First-principles data

HSE06 gives RaNiO$_{3}$ (No. 194) (temperature: 300) a BTE-predicted c-direction phonon thermal conductivity κ$_{ph}$ at 300 K in HSE06 of 58.85 W m-1 K-1. HSE06 predicts that B$_{4}$As$_{3}$P (No. 121) (temperature: 300) has a BTE-predicted c-direction phonon thermal conductivity κ$_{ph}$ at 300 K in HSE06 of 339.70 W m-1 K-1. HSE06 gives Au3Ge2Si3P6 (I-43m) (temperature: 300) a BTE-predicted c-direction phonon thermal conductivity κ$_{ph}$ at 300 K in HSE06 of 0.50 W m-1 K-1. HSE06 predicts that Be2SiO4 (I-42d) (temperature: 300) has a BTE-predicted c-direction phonon thermal conductivity κ$_{ph}$ at 300 K in HSE06 of 83.60 W m-1 K-1. HSE06 gives WO3 (Pc) (temperature: 300) a BTE-predicted c-direction phonon thermal conductivity κ$_{ph}$ at 300 K in HSE06 of 3.36 W m-1 K-1. HSE06 gives Co$_{4}$Ga$_{2}$O$_{9}$ (No. 165) (temperature: 300) a BTE-predicted c-direction phonon thermal conductivity κ$_{ph}$ at 300 K in HSE06 of 27.77 W m-1 K-1. Measurements on BN (F-43m) find a thermal conductivity of 7.4 W/(cm K), or 740 W/(m K) (zinc blende, 300 K, highest experimentally achieved). HSE06 gives c-boron nitride (temperature: 300, grain: 20) a BTE-predicted c-direction phonon thermal conductivity κ$_{ph}$ at 300 K in HSE06 of 971.28 W m-1 K-1. HSE06 predicts that CdInPS (No. 31) (temperature: 300) has a BTE-predicted c-direction phonon thermal conductivity κ$_{ph}$ at 300 K in HSE06 of 18.02 W m-1 K-1. Measurements on GeO2 (P42/mnm) find a thermal conductivity of 52.9 W/(m K) (film, 1100 nm, along c, 300 K, time-domain thermoreflectance). HSE06 predicts that rutile GeO2 (P42/mnm) (temperature: 300) has a BTE-predicted c-direction phonon thermal conductivity κ$_{ph}$ at 300 K in HSE06 of 62.85 W m-1 K-1 and an increase in lattice thermal conductivity on isotopic purification at 300 K (HSE06) of 5.3 %. HSE06 predicts that tetragonal perovskite rubidium tantalate (temperature: 300) has a BTE-predicted c-direction phonon thermal conductivity κ$_{ph}$ at 300 K in HSE06 of 4.41 W m-1 K-1. HSE06 gives post-perovskite CaPtO$_{3}$ (temperature: 300) a BTE-predicted c-direction phonon thermal conductivity κ$_{ph}$ at 300 K in HSE06 of 22.04 W m-1 K-1. HSE06 gives sodium aurate (No. 12) (temperature: 300) a BTE-predicted c-direction phonon thermal conductivity κ$_{ph}$ at 300 K in HSE06 of 3.93 W m-1 K-1. HSE06 gives Al$_{3}$VO$_{7}$ (No. 160) (temperature: 300) a BTE-predicted c-direction phonon thermal conductivity κ$_{ph}$ at 300 K in HSE06 of 9.62 W m-1 K-1. HSE06 predicts that zinc-blende Ge$_{0.5}$Si$_{0.5}$ (temperature: 300) has a BTE-predicted c-direction phonon thermal conductivity κ$_{ph}$ at 300 K in HSE06 of 135.99 W m-1 K-1 and an increase in lattice thermal conductivity on isotopic purification at 300 K (HSE06) of 49.9 %. HSE06 predicts that CuTaO$_{3}$ (No. 167) (temperature: 300) has a BTE-predicted c-direction phonon thermal conductivity κ$_{ph}$ at 300 K in HSE06 of 6.30 W m-1 K-1. HSE06 gives CuIn$_{2}$PS$_{2}$ (No. 119) (temperature: 300) a BTE-predicted c-direction phonon thermal conductivity κ$_{ph}$ at 300 K in HSE06 of 7.33 W m-1 K-1. HSE06 gives beta-lithium beryllium silicate (temperature: 300) a BTE-predicted c-direction phonon thermal conductivity κ$_{ph}$ at 300 K in HSE06 of 25.92 W m-1 K-1. HSE06 predicts that Ti$_{2}$Nb$_{3}$Co$_{4}$CuGe$_{5}$ (No. 119) (temperature: 300) has a BTE-predicted c-direction phonon thermal conductivity κ$_{ph}$ at 300 K in HSE06 of 12.52 W m-1 K-1. HSE06 gives YNb3O6 (R32) (temperature: 300) a BTE-predicted c-direction phonon thermal conductivity κ$_{ph}$ at 300 K in HSE06 of 17.06 W m-1 K-1. HSE06 predicts that LiAlW$_{2}$Si$_{3}$N$_{8}$ (No. 6) (temperature: 300) has a BTE-predicted c-direction phonon thermal conductivity κ$_{ph}$ at 300 K in HSE06 of 7.02 W m-1 K-1. HSE06 gives Cu$_{2}$BeSiS$_{4}$ (No. 82) (temperature: 300) a BTE-predicted c-direction phonon thermal conductivity κ$_{ph}$ at 300 K in HSE06 of 7.04 W m-1 K-1. HSE06 predicts that SbBO4 (I41/amd) (temperature: 300) has a BTE-predicted c-direction phonon thermal conductivity κ$_{ph}$ at 300 K in HSE06 of 28.58 W m-1 K-1. HSE06 gives PtSe (P42/mmc) (temperature: 300) a BTE-predicted c-direction phonon thermal conductivity κ$_{ph}$ at 300 K in HSE06 of 43.71 W m-1 K-1. HSE06 predicts that SrHgHfZrO$_{6}$ (No. 7) (temperature: 300) has a BTE-predicted c-direction phonon thermal conductivity κ$_{ph}$ at 300 K in HSE06 of 2.24 W m-1 K-1.